First-principles data

Compound	Symmetry	System	Functional	Remark	Result	lab value
InN	F-43m	-	HSE06 hybrid DFT	-	calculated Eg^dir 0.366 eV	band gap 0.61 eV (zincblende, direct)
Zr3Si3N8	R3	+2.4% biaxial strain parallel to (0001), zero out-of-plane strain	r2SCAN meta-GGA	-	total energy per atom referenced to zero strain 13.55 meV/atom; average of the two in-plane principal stresses (tension taken as positive) 7.623 GPa	-
PbCdSe2	P-6m2	-	r2SCAN+rVV10	-	formation energy from the elements -0.4 eV per atom	-
ScBiSe2Te	R3m	-	vdW-DF-cx	-	calculated Eg^dir 1.009 eV	-
ordered Ge0.5Sn0.5S1.5Se0.5	P3m1	(0001) in-plane biaxial strain of -1.5%	HSE06 hybrid DFT	-	calculated Eg^dir 1.299 eV	-
beta-trisilicon tetranitride	P63/m	initialized in the P63/m phase	DFT-LDA	-	atomic volume 10 Å^3/atom	volume 10.39 Å³/atom (150 K, diffraction)
Ta5N6	P63/mcm	(10-10) in-plane biaxial strain of +1.5%	MACE-MPA-0 (machine-learned potential)	-	atomic volume 11 Å^3/atom	unstrained Ta5N6 (P63/mcm): volume 10.92 Å³/atom (diffraction)
Al3Te2S	P-3m1	-	LAK	doubtful	average DOS within approximately ±0.2 eV of the Fermi level 0.438 states/eV per atom	-
VNbO4	Cmmm	(100) in-plane biaxial strain of +1%	DFT (PBE)	-	average DOS within approximately ±0.2 eV of the Fermi level 0.584 states/eV per atom; spin polarization around the Fermi energy 87.45 %; highest spin moment of any atom 1.645 Bohr magnetons; total energy per atom referenced to zero strain 2.878 meV/atom; average of the two in-plane principal stresses (tension taken as positive) 4.303 GPa	-
ordered AlP0.25As0.5Sb0.25	P3m1	lattice parameters set to Ga4PAs2Sb values	GFN1-xTB (tight binding)	-	arithmetic mean of the Voigt and Reuss shear moduli 23.60 GPa; modulus of elasticity (Hill average) 58.76 GPa; c11 70.40 GPa; c12 27.47 GPa; c13 13.69 GPa; c33 95.70 GPa	-
diantimony triselenide	-	free-standing 2D crystal, +1% in-plane biaxial strain	DFT (PBEsol)	-	harmonic mean of the directional hole effective masses 0.548 m_e	-
ordered In0.5Al0.5N	P3m1	(0001) in-plane biaxial strain of +1%	revPBE	-	me* 0.14 m_e	-